1. CdSnSeTe (space group Pmm2): LDA bulk modulus 43 GPa
2. MoO2Se (space group P4/mmm): GGA-PBE bulk modulus 138 GPa
3. gamma-Ge3N4 (space group Fd-3m): optB88-vdW bulk modulus 195 GPa [lab value: bulk modulus = 296 GPa (γ)]
4. Ga2S3 (space group R-3c): GGA-PBE bulk modulus 83 GPa [lab value: Ga2S3 (Cc): bulk modulus = 49 GPa (powder, high-pressure X-ray diffraction data of Lai et al.)]
5. Pb2CuIn (space group P4/mmm), on the lattice of Pt2CuIn: MACE-MPA-0 (machine-learned potential) bulk modulus 343 GPa
6. Li2VInO4 (space group P2/m): SevenNet-0 (machine-learned potential) bulk modulus 99 GPa
7. barium yttrium oxide (BaYO3) (space group Imma): SevenNet-l3i5 (machine-learned potential) bulk modulus 94 GPa
8. Ru3IrCo3 intermetallic (space group P3m1): PET-OMat-S (machine-learned potential) bulk modulus 242 GPa
9. GeCuTe2 (space group P4/mmm): PET-OMat-S (machine-learned potential) bulk modulus 55 GPa
10. B3 AlP: GFN1-xTB (tight binding) bulk modulus 71 GPa [lab value: bulk modulus = 95 GPa]
11. Ga6Sb5As (space group P3m1): MACE-MPA-0 (machine-learned potential) bulk modulus 49 GPa
12. InY6Li intermetallic (space group P-6m2), at the lattice parameters of CaY6Li: GGA-PBE bulk modulus 28 GPa
13. HfCoNi2Si4 (space group Pm): SevenNet-l3i5 (machine-learned potential) bulk modulus 168 GPa
14. tantalum vanadium carbide (Ta2VC3) (space group P-6): vdW-DF-cx bulk modulus 263 GPa
15. Ge5C3 (space group P-43m): PET-OMat-S (machine-learned potential) bulk modulus 125 GPa
16. Co3PtGeSi3 (space group R3): SevenNet-l3i5 (machine-learned potential) bulk modulus 207 GPa